HfVGe$_2$ (P4/mmm); DFT-PBEsol (remark: not the ground state); net spin moment: 0.15 μB per atom
NiAg3 (P-6m2); revPBE (remark: doubtful); net spin moment: 0.05 μB per atom
NiSe (P6$_3$/mmc), at the lattice parameters of NiS; DFT-PBEsol; net spin moment: 0.00 μB per atom
MgNiSb (F-43m), on the lattice of MgPdSb; LAK; net spin moment: 0.00 μB per atom
MoCu$_2$Al (F$\bar{4}$3m); DFT-r2SCAN; net spin moment: 0.51 μB per atom
Ru$_3$Al (Fm$\bar{3}$m), at the lattice parameters of Cu$_3$Al; DFT (LDA); net spin moment: 0.00 μB per atom
MgNiBi (F$\bar{4}$3m), at the lattice parameters of MgNiSb; DFT-r2SCAN; net spin moment: 0.00 μB per atom
WNi (Pm$\bar{3}$m), at the lattice parameters of WMo; DFT-r2SCAN; net spin moment: 0.06 μB per atom
TiCoAs (F$\bar{4}$3m), at the lattice parameters of TiCoSb; B3LYP; net spin moment: 0.00 μB per atom
LiNi$_2$Ge (Fm$\bar{3}$m), at the lattice parameters of LiNi$_2$Sn; DFT-PBEsol; net spin moment: 0.00 μB per atom
VH$_2$ (Fm$\bar{3}$m), at the lattice parameters of NbH$_2$; DFT-r2SCAN; net spin moment: 0.61 μB per atom
Hf$_3$VN$_4$ (Pm$\bar{3}$m); DFT-PBEsol (remark: not the ground state); net spin moment: 0.22 μB per atom
TaAgCo2 (P4/mmm), on the lattice of TaRuCo2; DFT-PBE; net spin moment: 0.00 μB per atom
Ni$_3$Ge (Pm$\bar{3}$m), at the lattice parameters of Ni$_3$Sn; DFT (LDA); net spin moment: 0.00 μB per atom
NiAg (I4$_1$/amd); DFT-PBEsol; net spin moment: 0.12 μB per atom
HfV$_3$N$_4$ (P4/mmm), at the lattice parameters of HfTi$_3$N$_4$; DFT-r2SCAN; net spin moment: 0.62 μB per atom
VFeBi (F$\bar{4}$3m), at the lattice parameters of VFeSb; DFT (LDA); net spin moment: 0.00 μB per atom
NiS (P6$_3$/mmc), at the lattice parameters of NiSe; DFT-PBEsol; net spin moment: 0.00 μB per atom
MgCuO₂ (P4̄m2); HSEsol; net spin moment: 0.25 μB per atom
LaNiO3 (R-3c); DFT-PBEsol; net spin moment: 0.05 μB per atom
cubic perovskite BaRuO$_3$ (Pm$\bar{3}$m); DFT-PBEsol (remark: doubtful); net spin moment: 0.22 μB per atom [expt.: saturation moment per atom 0.16 μB (3C cubic perovskite)]
NbFeBi (F$\bar{4}$3m), at the lattice parameters of NbFeSb; DFT (LDA); net spin moment: 0.00 μB per atom
NaTiSe$_2$ (R$\bar{3}$m); DFT-r2SCAN; net spin moment: 0.25 μB per atom
CoCuGa2 (Fm-3m), on the lattice of CoCuAl2; DFT-PBE; net spin moment: 0.00 μB per atom
AgIr (P4/mmm); DFT-PBEsol; net spin moment: 0.18 μB per atom
full-Heusler TiNi$_2$Sn, at the lattice parameters of ScNi$_2$Sn; WC; net spin moment: 0.00 μB per atom
CsCl-type CoGa, at the lattice parameters of CoAl; LAK; net spin moment: 0.25 μB per atom
Mg$_2$FeBr$_6$ (Fm$\bar{3}$m); DFT (LDA); net spin moment: 0.43 μB per atom
CuZn$_2$O$_3$ (I4/mmm); DFT (LDA); net spin moment: 0.00 μB per atom
Ti$_3$Ni$_2$ (P$\bar{3}$m1); DFT-PBEsol; net spin moment: 0.37 μB per atom
TiCl$_2$ (Fm$\bar{3}$m); DFT (LDA); net spin moment: 0.67 μB per atom
Cr3Si-type V$_3$Co, at the lattice parameters of V$_3$Ir; DFT-PBEsol; net spin moment: 0.00 μB per atom